Simulation summary

Compound; Space group; Functional; Theoretical band gap E_g [eV]; experiment
cubic perovskite ZrBaS3; -; QSGW; 1.7; ZrBaS3 (distorted perovskite, Pnma): band gap 1.85 eV (ceramic, optical measurement)
LaCaLiF6; #143; HSE06; 9.9; -
Ta3CoB2; Amm2; r²SCAN; 0.0; -
Mn3Li2Te4; #164; r2SCAN+rVV10; 1.6; -